## ZnSeS2 (Ama2)
r2SCAN results
volume: 23 Å³ per atom

## LiPF6 (R-3)
r2SCAN+rVV10 results
volume: 13 Å³ per atom

## CaSn2As2 (R-3m)
rev-vdW-DF2 results
volume: 26 Å³ per atom

## CsScBr3 (P6_3/mmc)
r2SCAN+rVV10 results
volume: 32 Å³ per atom

## YScBr6 (R3)
r2SCAN+D4 results
volume: 33 Å³ per atom

## SrSnGeSe4 (Ama2)
r2SCAN+rVV10 results
volume: 28 Å³ per atom

## LiBaAuSnAs (P4/nmm)
PBE results
volume: 25 Å³ per atom

## CaLuNi2Ge4 (Amm2)
r2SCAN results
volume: 18 Å³ per atom

## Th3Pd5 (P-62m)
r2SCAN results
volume: 22 Å³ per atom
measured: volume 21.57 Å³/atom (diffraction)

## SnSeS (R-3m)
rev-vdW-DF2 results
volume: 25 Å³ per atom

## Nb3Mo3SnSi (R3)
r2SCAN+rVV10 results
volume: 16 Å³ per atom

## ZrNI (zirconium nitride iodide) (C2/c)
r2SCAN+D4 results
volume: 25 Å³ per atom

## L21 Ni2MnSi
r2SCAN results
volume: 11 Å³ per atom

## LiCa3NbN4 (P-1)
r2SCAN results
volume: 15 Å³ per atom

## hexagonal FeInO3
r2SCAN+U results
volume: 12 Å³ per atom
measured: volume 11.67 Å³/atom (296 K, diffraction)

## Ca3NH (P3m1)
r2SCAN+rVV10 results
volume: 20 Å³ per atom

## AlWO4 (C2/m)
r2SCAN results
volume: 10 Å³ per atom
measured: volume 9.78 Å³/atom (diffraction)

## TlFe3Te3 (P63/m), no spin
r2SCAN+rVV10 results
volume: 22 Å³ per atom
measured: TlFe3Te3 (P63/m): volume 22.84 Å³/atom (diffraction)

## half-Heusler ZrRuSb
r2SCAN results
volume: 21 Å³ per atom

## Pb2SBr2 (P-3m1)
r2SCAN+rVV10 results
volume: 31 Å³ per atom

## Be2ThB2O7 (Pmn2_1)
r2SCAN results
volume: 8 Å³ per atom

## Li2TlCu2Te3 (P-4m2)
r2SCAN results
volume: 24 Å³ per atom

## BiGa2Te2 (P-3m1)
r2SCAN+D4 results
volume: 32 Å³ per atom

## Er7Ni2Te2 (Imm2)
r2SCAN results
volume: 25 Å³ per atom
measured: volume 25.26 Å³/atom (110 K, diffraction)

## Ba3SiO (Pm-3m)
r2SCAN results
volume: 31 Å³ per atom

## Ba15SrTi16O48 (Cm)
r2SCAN+rVV10 results
volume: 13 Å³ per atom

## GaGeS (R-3m)
r2SCAN results
volume: 23 Å³ per atom

## Li2ZnCl4 (lithium tetrachlorozincate) (Pmn2_1)
r2SCAN+rVV10 results
volume: 22 Å³ per atom
measured: Li2ZnCl4 (Fd-3m): volume 19.77 Å³/atom (diffraction)

## PbBr2 (P-3m1)
rev-vdW-DF2 results
volume: 35 Å³ per atom
measured: PbBr2 (Pnma): volume 30.32 Å³/atom (diffraction)

## CsAuH4 (I4/mcm)
r2SCAN+rVV10 results
volume: 19 Å³ per atom

## RbScSe2 (R-3m)
r2SCAN+rVV10 results
volume: 27 Å³ per atom

## ZnGaO(AsO4) (C2/c)
r2SCAN results
volume: 12 Å³ per atom